Calculated properties

Q: What does MACE-MPA-0 (machine-learned potential) give for MoNi [P4/mmm] (biaxial ε_∥ = +0.8%, (001) plane)?
A: The lowest optical phonon at the zone centre (negative if imaginary) is 97.29 cm⁻¹.

Q: What does PBE+D3(BJ) give for Fe2Ta4S5Se5 [Cm] (spins alternating (001) planes)?
A: The density is 7.268 g/cm³ and the mean distance to the nearest neighbour is 2.386 Å.

Task: estimate the PET-OMat-S (machine-learned potential) result for NbW2C2N [P3m1].
Answer: lowest optical phonon at the zone centre (negative if imaginary) 136.4 cm⁻¹

Task: estimate the PBEsol result for ordered Ni2Ge0.25Si0.75 [Imm2] (at 4 GPa).
Answer: longest distance from Ni to its first shell of neighbours 2.605 Å and change in volume -1.746 %

Q: What does PBE give for WCrB8 [C2/m] (+3.6% biaxial strain in the (001) plane)?
A: The longest distance from B to its first shell of neighbours is 2.363 Å and the strain normal to the (001) plane is -1.429 %.

Task: estimate the PBE result for ordered W0.5Mo0.5O3 [P4cc] (uniaxially strained by +1.5% along [001]).
Answer: calculated band gap 0.84 eV

Task: estimate the PBE result for In2BAlN4 [Cm].
Answer: density 5.697 g/cm³, mean distance to the nearest neighbour 1.803 Å, lattice constant a 11.47 Å, lattice constant b 3.214 Å, lattice constant c 5.667 Å and β of the conventional cell 115.6 °

Q: What does r²SCAN+rVV10 give for B4CoFeMo4 [P4/m] (biaxial ε_∥ = +2%, (110) plane)?
A: The density of states within about 0.2 eV of the Fermi level is 0.528 states/eV per atom, the spin polarisation near the Fermi level is -6.10 % and the largest spin moment on one atom is 2.380 μB.

Q: What does PBEsol give for InAlPAs [P-4m2] (remark: doubtful: it includes the strain energy of another functional's geometry)?
A: The formation energy is -0.33 eV per atom.

Experimentally, AgKO (I4/mmm) has a = 9.925, c = 5.458 Å (diffraction). Experimentally, AgKO (tetragonal, I-4) has a density of 4.01 g/cm³ (directly measured density).
Q: What does PBEsol give for AgKO [I4/mmm]?
A: The density is 4.172 g/cm³, the mean distance to the nearest neighbour is 2.245 Å, the lattice constant a is 9.760 Å, the lattice constant c is 5.447 Å and the mean distance from the Ag site to its 2 nearest neighbours is 2.035 Å.

Q: What does MACE-MPA-0 (machine-learned potential) give for BiNaO2 [R-3m]?
A: The shear modulus (Hill average) is 30.95 GPa, the Young's modulus (Hill average) is 79.37 GPa, the elastic constant C11 is 134.2 GPa, the elastic constant C12 is 53.55 GPa, the elastic constant C13 is 28.48 GPa and the elastic constant C33 is 82.36 GPa.

Task: estimate the PET-OMAD-S (machine-learned potential) result for ordered Sc0.8Al0.2N [C2/m].
Answer: lowest optical phonon at the zone centre (negative if imaginary) 192.8 cm⁻¹

Experimentally, GaTe0.5Se0.5 (alloy, monoclinic, C2/m) has a band gap of 1.8 eV (nanostructure, photoluminescence).
Q: What does r²SCAN+D3(BJ) give for ordered GaTe0.5Se0.5 [P-6m2] (at 1 GPa)?
A: The calculated band gap is 0.61 eV.

Q: What does GW (G0W0@PBE) give for B2GaN4Sc [P-42m]?
A: The calculated smallest direct gap is 3.776 eV.

Q: What does WC give for As2Bi2Nb3Ta [Pmm2] (uniaxially strained by +4.5% along [001])?
A: The volume is 20.5 Å³ per atom.

Q: What does PET-OMAD-S (machine-learned potential) give for ordered InSb0.75P0.25 [P-43m]?
A: The bulk modulus is 47 GPa.

Q: What does PBEsol give for MoTa6 [C2/m]?
A: The density of states within about 0.2 eV of the Fermi level is 1.089 states/eV per atom.

Q: What does SCAN give for AsB2N [R3m]?
A: The density of states within about 0.2 eV of the Fermi level is 0.024 states/eV per atom.

Q: What does LDA give for IrMn3Mo3Pt [Pm]?
A: The lattice constant a is 5.337 Å, the lattice constant b is 4.212 Å, the lattice constant c is 5.355 Å, the density is 13.28 g/cm³, the mean distance to the nearest neighbour is 2.525 Å and the β of the conventional cell is 119.3 °.

Task: estimate the WC result for AlAuGa [F-43m] (under biaxial strain of +4.5% in the (001) plane, other dimensions fixed).
Answer: density of states within about 0.2 eV of the Fermi level 0.337 states/eV per atom, mean Fermi velocity 10.10 10⁵ m/s, energy relative to the unstrained cell 42.21 meV/atom and mean in-plane stress, positive in tension 7.257 GPa

Task: estimate the PBEsol result for ordered In0.75Ga0.25 [Cmmm] (biaxial ε_∥ = -1.5%, (100) plane).
Answer: volume 23.1 Å³ per atom

Q: What does PBE+U give for F10K2OV2 [P2/c]?
A: The lattice constant a is 6.849 Å, the lattice constant b is 5.386 Å, the lattice constant c is 13.98 Å and the β of the conventional cell is 104.0 °.

Q: What does HSE06@PBE give for Ge3O6S [Cmcm] (at 2 GPa)?
A: The calculated smallest direct gap is 3.950 eV.

Task: estimate the PBE+D3(BJ) result for Li2P3 [C2/m].
Answer: volume 17.9 Å³ per atom

Q: What does PBEsol give for GeO4Ti [F-43m] (at 6 GPa)?
A: The lowest optical phonon at the zone centre (negative if imaginary) is -147.9 cm⁻¹.

Q: What does r2SCAN give for LuN3Sc2 [Immm] (uniaxially strained by +1.6% along [001])?
A: The energy relative to the unstrained cell is 3.372 meV/atom and the uniaxial stress, positive in tension is 5.951 GPa.

Q: What does PET-MAD-S 1.6 (machine-learned potential) give for ordered HgTe0.75S0.25 [Cmmm]?
A: The lowest optical phonon at the zone centre (negative if imaginary) is -39.49 cm⁻¹.

Task: estimate the r2SCAN result for S4SnW [Imma] (uniaxially strained by -0.5% along [010]).
Answer: density of states within about 0.4 eV of the Fermi level 0.356 states/eV per atom, energy relative to the unstrained cell 0.072 meV/atom and uniaxial stress, positive in tension -0.207 GPa

Task: estimate the LDA result for AuCu2I3 [P3m1].
Answer: formation energy -0.28 eV per atom

Task: estimate the LDA result for gamma-CuTi [P4/nmm] (biaxial ε_∥ = +2.25%, (001) plane).
Answer: density of states within about 0.2 eV of the Fermi level 0.617 states/eV per atom, mean Fermi velocity 3.755 10⁵ m/s, energy relative to the unstrained cell 8.388 meV/atom and mean in-plane stress, positive in tension 4.463 GPa

Q: What does mBJ give for Ba2ZnSb2 [Ibam] (+1% biaxial strain in the (001) plane, other dimensions held)?
A: The calculated smallest direct gap is 0.997 eV.

Q: What does PBEsol give for Rb2AgSbCl6 [Fm-3m] (+2.4% biaxial strain in the (111) plane)?
A: The hole mass (harmonic mean over directions) is 0.361 m_e, the energy relative to the unstrained cell is 2.823 meV/atom and the mean in-plane stress, positive in tension is 0.748 GPa.